GW (G0W0@PBE) predicts that lutetium orthotantalate (LuTaO4) (P-4m2, No. 115) (remark: doubtful) has a calculated smallest direct gap of 2.407 eV.
MACE-MPA-0 (machine-learned potential) predicts that TaNbN2 (Amm2) (+0.5% uniaxial strain along [100]) has a strain energy of 0.355 meV/atom and a tension-positive uniaxial stress of 2.119 GPa.
r²SCAN gives ordered Al0.75In0.25N (I4/mmm, No. 139) (under uniaxial strain of +2.4% in the [001] direction) an average volume per atom of 10 Å³ per atom.
r²SCAN gives NiSiAs (F-43m, No. 216) an average volume per atom of 15 Å³ per atom.
LDA gives CsCl-type rhodium aluminide a stiffness matrix element C44 of 118.9 GPa, a VRH Poisson's ratio of 0.305, a longitudinal sound velocity v_l (polycrystalline) of 6.514 km s⁻¹, a polycrystalline transverse sound velocity of 3.449 km s⁻¹ and a Debye temperature Θ_D from the average sound velocity of 488.9 K.
PBE gives AuCu3-type YIn3 (Pm-3m) a VRH Poisson's ratio of 0.297, a longitudinal sound velocity v_l (polycrystalline) of 3.509 km s⁻¹, a polycrystalline transverse sound velocity of 1.885 km s⁻¹ and a Debye temperature Θ_D from the average sound velocity of 213.8 K.
PBE+D3(BJ) gives Zn2AsBr (P2, No. 3) (remark: doubtful) an electron effective mass of 0.43 m_0.
PBEsol predicts that InGaAl2O6 (Cm) (-1.5% biaxial strain in the (010) plane) has an electron effective mass of 0.30 m_0.
MACE-MPA-0+D3(BJ) (machine-learned potential) predicts that Rb2Pd3Se4 (Fddd) (+1.5% biaxial strain in the (001) plane) has a strain energy of 1.939 meV/atom and a mean biaxial stress (tension positive) of 0.781 GPa.
LDA predicts that IrCoSi2 (P21) (remark: doubtful: it includes the strain energy of another functional's geometry) has a formation energy per atom of -0.7 eV per atom.
rigid-ion Morse (force field) predicts that Ca2ZrSnO6 (P4/mmm, No. 123) has an average volume per atom of 14 Å³ per atom.
PET-OMat-S (machine-learned potential) gives tantalum(III) nitride (TaN) (P-6m2, No. 187) a Debye temperature Θ_D from the average sound velocity of 570.3 K.
PBEsol gives TiMn2 (P63/mmc) (-2% biaxial strain in the (0001) plane) an average volume per atom of 12 Å³ per atom. Experimentally, unstrained TiMn2 (P63/mmc) has a volume of 13.27 Å³/atom (diffraction).
PBE predicts that L12 MnZn3 (Pm-3m) (remark: not the ground state) has a magnetization M of 0.7 μB per atom.
LDA gives a free-standing 2D crystal of Ta2SiSe2 (using the Ta2SiS2 cell parameters) an electronic DOS in a window of about ±0.2 eV centered on the Fermi energy of 0.330 states/eV per atom.
SCAN predicts that A7 elemental antimony (under uniaxial strain of +1.2% in the [0001] direction) has a strain energy of 0.564 meV/atom and a tension-positive uniaxial stress of 0.578 GPa.
PBE+D3 predicts that a free-standing 2D crystal of H2ZnO2 has a softest optical mode frequency at q = 0 (negative if unstable) of 228.0 cm⁻¹.
PBE predicts that Ga6SbPS4 (C2/m, No. 12) has a calculated band gap of 0.0 eV.
PBEsol predicts that Cs2AgGaCl6 (P4/mmm) (at 2 GPa) has an electronic DOS in a window of about ±0.2 eV centered on the Fermi energy of 0.106 states/eV per atom.
HSE06 gives a free-standing 2D crystal of titanium(III) bromide (TiBr3) (under an in-plane biaxial strain of -1.5%) a magnetization M of 0.2 μB per atom.
LDA predicts that Hf3WSi2 (C2, No. 5) has a calculated band gap of 0.0 eV.
RPBE gives In4PN3 (P-43m, No. 215) a calculated band gap of 0.0 eV.
MACE-MPA-0 (machine-learned potential) gives ordered PbSe0.5Te0.5 (P2/m, No. 10) (P2/m site ordering) a formation energy per atom of -0.5 eV per atom.
r2SCAN+rVV10 predicts that Janus SnSSe (P3m1, No. 156) has an average volume per atom of 25 Å³ per atom.
PBEsol predicts that SrFeCO2 (P4/mmm, No. 123) (+2.4% biaxial strain parallel to (100)) (remark: doubtful) has a strain energy of 10.68 meV/atom.
PBE gives Mg2Zn4SSe5 (P3m1, No. 156) (+0.8% biaxial strain parallel to (0001)) a strain energy of 0.982 meV/atom and a mean biaxial stress (tension positive) of 0.807 GPa.
PET-OMat-S+D3(BJ) (machine-learned potential) predicts that ordered Cd0.5Zn0.5S (P3m1, No. 156) has a bulk modulus of 65 GPa.
LDA predicts that SrPbZr2O6 (Pmm2, No. 25) has a softest optical mode frequency at q = 0 (negative if unstable) of 56.96 cm⁻¹, a mean electronic dielectric constant ε_∞ of 5.273 and a long-wavelength index of refraction (isotropic average) of 2.296.
PBE predicts that CdZnTe2 (P3m1) has an average volume per atom of 33 Å³ per atom.
GW (G0W0@PBE) gives cubic strontium titanium trioxide a calculated band gap of 3.4 eV. Experiment gives SrTiO3 (Pm-3m) a band gap of 3.2 eV (298 K).
MACE-MPA-0 (machine-learned potential) gives ordered In0.5Ga0.5As0.5Sb0.5 (P3m1, No. 156) (-1.2% biaxial strain parallel to (0001)) a strain energy of 2.560 meV/atom and a mean biaxial stress (tension positive) of -1.136 GPa.
HSE06@PBE predicts that AlBN2 (Pmma, No. 51) (at 1.5 gigapascals) has a calculated smallest direct gap of 4.093 eV.